DFT results

monoclinic Cd4K2Cs2AsP3 (Cm, monoclinic), external pressure of 0.5 GPa by DFT (PBEsol) → volume 29.3 Å³ per atom
hexagonal Sn2AgTi6 (P-62m, hexagonal) by hybrid DFT (HSE06) → volume 18.1 Å³ per atom
monoclinic GaAlTe2 (Cm, monoclinic) by PET-OMat-S+D3(BJ) (machine-learned potential) → volume 30.1 Å³ per atom
cubic In2Sc6O (Fm-3m, cubic) by vdW-DF2 → volume 21.1 Å³ per atom
hexagonal CdHOBr (P6_3mc, hexagonal) by vdW-DF2 → volume 18.2 Å³ per atom
orthorhombic InAl3O4Cl4 (Fmm2, orthorhombic) by r2SCAN+D3(BJ) → volume 16.0 Å³ per atom
rhombohedral Cd2Zn2KAs3 (R-3m, rhombohedral) by DFT (r2SCAN) → volume 24.4 Å³ per atom
Ti3Mn (Immm), at 3 GPa by hybrid DFT (HSE06) → volume 14.8 Å³ per atom
Pb3SnTe4 (R-3m) by DFT (r2SCAN) → volume 34.2 Å³ per atom
monoclinic lanthanum disulfide (C2/m, monoclinic) by DFT (PBEsol) → volume 24.9 Å³ per atom [measured: LaS2 (Pnma): volume = 22.93 Å³/atom (diffraction)]
monoclinic Nb2Hf2TiTaSi4 (P2/m, monoclinic) by PET-OMat-S (machine-learned potential) → volume 16.5 Å³ per atom
monoclinic B2AsP (Cm, monoclinic) by DFT (LDA) → volume 12.3 Å³ per atom
Ca3SbIBr2 (P4/mmm) by DFT (PBEsol) → volume 32.7 Å³ per atom
tetragonal Zn2TiSi (P4/mmm, tetragonal), (001) plane strained biaxially by +1% by DFT (r2SCAN) → volume 14.2 Å³ per atom
cubic calcium metasilicate perovskite by rigid-ion Morse (force field) → volume 9.7 Å³ per atom [measured: CaSiO3 (P-1): volume = 13.36 Å³/atom (diffraction)]
cubic SnInCu4 (F-43m, cubic) by DFT (r2SCAN) → volume 15.0 Å³ per atom
L21 InNi2Zr by DFT (PBEsol) → volume 15.1 Å³ per atom
orthorhombic Al3InP2Sb2 (Cmm2, orthorhombic) by DFT (PBEsol) → volume 25.6 Å³ per atom
orthorhombic WMo5 (Cmmm, orthorhombic) by DFT (r2SCAN) → volume 15.7 Å³ per atom
CoNiZn2 (P4/mmm) by r2SCAN+rVV10 → volume 11.7 Å³ per atom
monoclinic AlB2AsPSb (Cm, monoclinic) by hybrid DFT (HSE06) → volume 17.4 Å³ per atom
monoclinic Zn2HgSe3 (Cc, monoclinic) by PET-OMat-S (machine-learned potential) → volume 25.8 Å³ per atom
rhombohedral TlRbI2 (R3m, rhombohedral) by DFT (r2SCAN) → volume 47.3 Å³ per atom
monoclinic Rh2Mn2Ca2AsP3 (C2, monoclinic) by DFT (r2SCAN) → volume 16.0 Å³ per atom
triclinic BiInRb2BrCl5 (P1, triclinic) by DFT (PBEsol) → volume 34.9 Å³ per atom
wolframite-type scandium tantalate, -3% [010] uniaxial strain by DFT (r2SCAN) → volume 11.5 Å³ per atom
tetragonal In3NaP2Te2 (P-4m2, tetragonal), (001) plane strained biaxially by -2% by DFT (PBEsol) → volume 30.3 Å³ per atom
monoclinic WSr2O5 (C2/c, monoclinic), (001) plane strained biaxially by -1.2% by hybrid DFT (HSE06) → volume 14.4 Å³ per atom
orthorhombic PNO (I2_12_12_1, orthorhombic), +0.8% [100] uniaxial strain by PBEsol+D3(BJ) → volume 12.2 Å³ per atom
tetragonal Cs2SiCl4Br2 (I4/mmm, tetragonal) by DFT (r2SCAN) → volume 31.7 Å³ per atom
MgHgS2 (P-4m2), at 4 GPa by PET-OMat-S (machine-learned potential) → volume 23.3 Å³ per atom
rhombohedral AuSr2As (R-3m, rhombohedral) by M06-SX → volume 33.2 Å³ per atom